[r2SCAN meta-GGA] monoclinic KO3Cl, (010) surface, 5.6 Å thick layer: calculated minimum direct band gap = 6.273 eV; vs experiment: bulk KO3Cl (P21/m): band gap = 8.0 eV (reflection and photoemission yield spectra)
[DFT-LDA] Al7 Co1 Ti4 in Pmmm, No. 47 (remark: not the ground state; doubtful: it includes the strain energy of another functional's geometry): ΔE_f = -0.4 eV atom⁻¹
[EAM (force field)] L12 Ag3Au in Pm-3m, No. 221, (111) surface, 4.7 Å thick layer: surface energy σ = 0.9 J/m²
[PBE+D3(BJ)] InGaAl3As5 in R3m, Ge substituting for Al (site 3 of 3), 1 in 12 (remark: doubtful: it includes the strain energy of another functional's geometry): substitutional energy = 1.5 eV
[HSE06@PBE] hexagonal La2O3 in P-3m1: calculated bandgap energy = 5.7 eV; vs experiment: band gap = 6.0 eV (approximate)
[DFT-LDA] ordered Sc0.5Al0.5N in R-3m, No. 166, (11-20) surface, 7.6 Å thick layer: ionization energy = 4.0 eV
[DFT (PBE)] Pb3 S2 Se1 in I4/mmm, No. 139, Cl_S, on 1 of 10 sublattice sites: substitutional energy = -0.3 eV
[PET-OMat-S (machine-learned potential)] ordered PtGe0.5Si0.5 in Pmc2_1, No. 26 (remark: without LO-TO splitting): top zone-centre optical mode = 369 cm^-1
[optB88-vdW] B2 YZn in Pm-3m, No. 221, Cu_Zn, on 1 of 16 sublattice sites (remark: doubtful: it includes the strain energy of another functional's geometry): substitutional energy = 0.2 eV
[HSE06 hybrid DFT] β-Si3N4 in P63/m, neutral N vacancy (site 1 of 2), 28-atom cell: calculated energy separation between the highest filled and lowest empty states = 0.000 eV, largest local magnetic moment (spin contribution) = 0.110 μ_B
[r2SCAN meta-GGA] MnP-type nickel monosilicide in Pnma, No. 62, (001) surface, 5.6 Å thick layer: density of states within about 0.2 eV of the Fermi energy = 0.587 states/eV per atom
[HSE06 hybrid DFT] rock salt lead monotelluride: calculated bandgap energy = 1.0 eV; vs experiment: band gap = 0.19 eV (rock salt, 4 K, earlier experiment)
[PBEsol+U] rock salt nickelous oxide, (001) surface, 10.2 Å thick layer (remark: doubtful): calculated bandgap energy = 0.0 eV; vs experiment: bulk NiO (rock salt, Fm-3m): band gap = 3.7 eV
[DFT-LDA] MoReSe4 in Cm: density of states within about 0.2 eV of the Fermi energy = 0.430 states/eV per atom
[DFT (PBE)] C1 Mo2 N2 Nb1 in P3m1, No. 156: unit cell dimension a = 2.924 Å, lattice parameter c = 8.545 Å
[DFT (PBE)] Ba1 Hf1 O6 Sr1 Zr1 in C2/c, No. 15: volume = 14 Å³ per atom
[PBEsol+D3(BJ)] ordered Sn0.5Si2.5N4 in Pm, No. 6, neutral V_N (site 4 of 8), 28-atom host supercell (remark: doubtful): net μ_spin per cell = 0.499 μ_B, largest local magnetic moment (spin contribution) = 0.122 μ_B
[DFT-LDA] ordered In0.5Ga0.5Se in P6_3mc, No. 186, neutral Ga_In, 32-atom cell, chemical potentials of the pure elements (remark: doubtful: it includes the strain energy of another functional's geometry): formation energy E_f = -0.1 eV
[rSCAN] γ-SnF2 in P41212, (001) surface, 12.4 Å film: calculated minimum direct band gap = 4.357 eV
[r2SCAN meta-GGA] Cd1 S3 Zn2 in P3m1, No. 156: unit cell dimension a = 3.912 Å, lattice parameter c = 9.708 Å
[DFT (PBEsol)] laffittite (AgHgAsS3), neutral V_Hg, 36-atom cell, chemical potentials of the pure elements: formation energy E_f = 1.9 eV
[DFT (PBEsol)] ordered Mg0.5Cd0.5Te in R3m, No. 160: volume = 34 Å³ per atom
[DFT (PBE)] Al2 Ga1 N3 in P3m1, No. 156, neutral V_N (next to 1 Al and 3 Ga), 24-atom cell, chemical potentials of the pure elements (remark: doubtful: it includes the strain energy of another functional's geometry): formation energy E_f = 3.4 eV
[DFT (PBE)] zinc monosulfide in R3m, No. 160, (11-20) surface, 3.8 Å thick layer: nearest-neighbor distance averaged over all atoms = 2.267 Å, slab thickness between the outermost nuclei = 2.233 Å, minimum distance between any two atoms = 2.264 Å